BFeO3 (Pnma) by r²SCAN+U → volume 9.3 Å³/atom [expt.: BFeO3 (R-3c): volume = 8.95 Å³/atom (diffraction)]